Computed values

According to r²SCAN+SOC, Ta₂CoRu₅ (No. 139) (pressure: 6 GPa) has a volume of 13.8 Å3/atom.
According to PET-OMat-S (machine-learned potential), Y₂ZnCo₃ (No. 166) has a bulk modulus B of 93 GPa.
According to MS-PBEl, VTa₄HfC₆ (No. 164) has an average DOS within approximately ±0.4 eV of the Fermi level of 0.340 states/eV per atom.
According to r²SCAN, Mg₂Hg₃Se₃Te₂ (No. 160) (remark: without LO-TO splitting) has a highest-frequency Γ mode without LO–TO splitting of 306 cm-1.
At the GGA-PBEsol level, CdHg₂Zn₃Se₆ (No. 156) (remark: doubtful) shows a lattice thermal conductivity κ_L along c at 300 K of 0.484 W/(m·K).
According to SCAN, CaAuSi (No. 129) has a ΔE_f of -0.58 eV per atom.
At the PET-OMat-S (machine-learned potential) level, Mn₂Pt₃ (No. 139) (remark: not the ground state) shows a single-crystal elastic constant C44 of 80.21 GPa, a ν_VRH of 0.318, a v_L (polycrystal) of 4.025 km/s, a polycrystalline transverse sound velocity of 2.082 km/s and a θ_D from elastic constants of 281.0 K.
At the r²SCAN level, LaPdP (No. 216) shows a ΔE_f of -1.13 eV per atom.
According to r²SCAN, In₃Al₂Sb₂As₃ (No. 160) (+2% [11̄00] uniaxial strain) has an E_strained − E_unstrained of 2.696 meV per atom and a uniaxial stress (tension positive) of 1.505 GPa.
At the HISS level, Ba4SeTe3 (Cmmm) shows a calculated VBM–CBM gap of 2.50 eV.
At the HSE level, Na₃Ag₃Sb₂ (No. 166) (-1% [0001] uniaxial strain) shows a volume of 26.4 Å3/atom.
At the r²SCAN level, PdAg (No. 59) (at the lattice parameters of AuAg) shows a mean nearest-neighbour (NN) spacing of 2.853 angstrom and an average of the 12 shortest interatomic distances from the Pd site of 2.908 angstrom.
According to r²SCAN, LaTaAs (No. 129) (at the lattice parameters of LaZrAs) has a mean nearest-neighbour (NN) spacing of 2.915 angstrom and an average of the 8 shortest interatomic distances from the Ta site of 2.887 angstrom.
At the PBEsol on HSE06 bands+SOC level, BeTe (F-43m) (+1.5% uniaxial strain along [001]) shows a 300 K electron mobility averaged over x, y and z of 383.3 cm² V⁻¹ s⁻¹, a μ_n (∥ stress, 300 K) of 526.0 cm² V⁻¹ s⁻¹, an average electron mobility perpendicular to the stress at 300 K of 311.9 cm² V⁻¹ s⁻¹, a hole mobility μ_h at 300 K (averaged over directions) of 596.3 cm² V⁻¹ s⁻¹, a hole mobility parallel to the applied stress at 300 K of 543.9 cm² V⁻¹ s⁻¹ and a 300 K mobility of holes averaged over directions perpendicular to the stress of 622.5 cm² V⁻¹ s⁻¹. In the lab, unstrained BeTe (zincblende, F-43m) shows a hole mobility of 20 cm²/(V s) (298 K).
At the EAM (force field) level, Ni₂CuAl₃ (No. 65) (pressure: 5 GPa) (remark: without LO-TO splitting) shows a highest-frequency Γ mode without LO–TO splitting of 342 cm-1.
At the HSE level, Cu₆SnWSe₄S₄ (No. 44) (under biaxial strain of +2.4% in the (010) plane) shows a cell parameter a of 8.048 angstrom, a b lattice parameter of 7.749 angstrom, a c-axis length of 11.41 angstrom, a volumetric mass density of 5.262 g/cm^3, a mean nearest-neighbour (NN) spacing of 2.354 angstrom and a distance from tungsten to the closest atom in its first coordination shell of 2.242 angstrom.
At the r²SCAN level, Hf₂TaRu (No. 123) shows a calculated VBM–CBM gap of 0.00 eV.
According to GGA-PBEsol, CaLaZr2O6 (R32) has an average DOS within approximately ±0.2 eV of the Fermi level of 0.442 states/eV per atom.
According to WC, Y₂CuAu (No. 225) (at the lattice parameters of Y₂CuGa) has an average DOS within approximately ±0.2 eV of the Fermi level of 0.558 states/eV per atom and an average Fermi velocity of 4.392 10⁵ m/s.
According to r²SCAN+rVV10, Sr2PbO4 (Pbam) has a volume of 15.5 Å3/atom. When it is measured, the volume is 15.47 Å³/atom (diffraction).
According to GGA-PBEsol, CaScAu2Ga2 (P-3m1) has a volume of 19.6 Å3/atom.
According to r²SCAN, Hf₂ZrIn₉ (No. 69) has an average DOS within approximately ±0.4 eV of the Fermi level of 0.340 states/eV per atom, a highest zone-center phonon frequency of the computed cell of 193.9 cm-1 and a mixing enthalpy with respect to I4/mmm ZrIn₃ and I4/mmm HfIn₃ of -0.306 meV per atom.
According to r²SCAN, Mg₃Cd₂HgS₆ (No. 156) has an average electron effective mass of 0.22 m_e.
According to PET-OMAD-S (machine-learned potential), SrPd2SnP (I4mm) has a ΔE_f of -0.79 eV per atom.